Computed values

r²SCAN predicts that YSc5N6 (space group C2/m) has a calculated band gap of 0.38 eV. r2SCAN+rVV10 gives K2ThS3 (space group C2/m) a formation energy of -1.99 eV/atom. r2SCAN+U gives KCuO (space group Cmcm) a volume of 21.2 Å³/atom. Measurements on KCuO (I-4m2) find a volume of 19.82 Å³/atom (diffraction). r2SCAN+rVV10 predicts that Y2Bi12O14(TeO3)4TeSe2 (space group Fmm2) has a density of 8.12 g/cm³, an energy above competing phases of 12 meV/atom and a cohesive energy of 4.31 eV/atom. r²SCAN gives Co3Ni2Pt3Cu (space group C2) a calculated band gap of 0.00 eV. r2SCAN+rVV10 gives inverse perovskite Ba3SiO a shear modulus of 23 GPa and a Young's modulus of 59 GPa. optB86b-vdW gives Li2BaIr (space group Cmcm) a volume of 22.5 Å³/atom. HSE gives CuAu-type copper indium ditelluride (temperature: 300) a lattice thermal conductivity along c at 300 K by the Boltzmann equation in HSE06 of 6.47 W/(m K). Measurements on CuInTe2 (chalcopyrite, I-42d) find a thermal conductivity of 4.9 W/(m K) (300 K).